Crystal; Symmetry; System; experiment; Theory; Result
Si2CGe; P3m1; substitutional P impurity at the Ge site, substituted fraction x = 1/9; -; DFT (r2SCAN); substitution energy E_sub -0.74 eV
Al2GaAs3; -; (010) film, slab thickness ca. 12 Å, Miller indices {110} referred to the underlying cubic lattice; -; MS2; valence band maximum below the vacuum level 5.40 eV
CaSrSi; Pnma; -; volume 30.63 Å³/atom (diffraction); MACE-MPA-0 (machine-learned potential); volume 30.0 A^3/atom
NiCrTe2; -; (11-20) film, around 8 angstroms thick, outermost tellurium swapped out for selenium; -; DFT-PBE; magnetization M 0.68 μB per atom